First-principles data

HfPdZn2 (P4/mmm); DFT-r2SCAN; theoretical band gap 0.00 eV
trigonal CdHg2Zn3Se6 (P3m1, #156); Stillinger-Weber (force field) (remark: without LO-TO splitting); top optical phonon 323 cm-1
trigonal Zr3PtSe8 (P-3m1, #164); HSE06+D3(BJ) (remark: doubtful: the gap is so narrow that the bands may be crossed or inverted); theoretical smallest direct gap 1.101 eV
tetragonal CaMnSn (P4/nmm, #129); v2-sregTM (remark: not the ground state); density of states within about 0.2 eV of the Fermi level 0.771 states/eV per atom; spin polarisation near the Fermi level -43.20 %; largest spin moment on one atom 3.882 μB
w-boron nitride, under +1.5% shear between [11-20] and [1-100]; DFT-PBEsol; theoretical band gap 4.90 eV; vs measured: unstrained BN (phase not stated): band gap = 6.4 eV (300 K, indirect)
tetragonal Ca2ScAg3 (P4/mmm, #123); DFT-HSE06 (remark: without LO-TO splitting); top optical phonon 173 cm-1
tetragonal Cs2NaTaSe4 (I-42m, #121); vdW-DF3-opt1; volume 33.4 Å³/atom
monoclinic Zn4SeS2Te (Cm, #8), +1.2% axial strain in the [100] direction; DFT-PBEsol; energy relative to the unstrained cell 0.772 meV/atom; uniaxial stress, positive in tension 0.935 GPa
tetragonal Na2MgI4 (I4/mmm, #139); LAK; volume 39.2 Å³/atom
tetragonal Sc2MgSi2 (P4/mbm, #127); r2SCAN+rVV10 (remark: doubtful); density of states within about 0.2 eV of the Fermi level 0.310 states/eV per atom
MgTa2O6 (Imm2); DFT-HSE06; theoretical smallest direct gap 4.622 eV; vs measured: MgTa2O6 (P42/mnm): band gap = 4.28 eV (absorption edge in optical transmission)
rhombohedral BaIrNiCu (R3m, #160); PET-OMat-S (machine-learned potential); energy of formation -0.07 eV/atom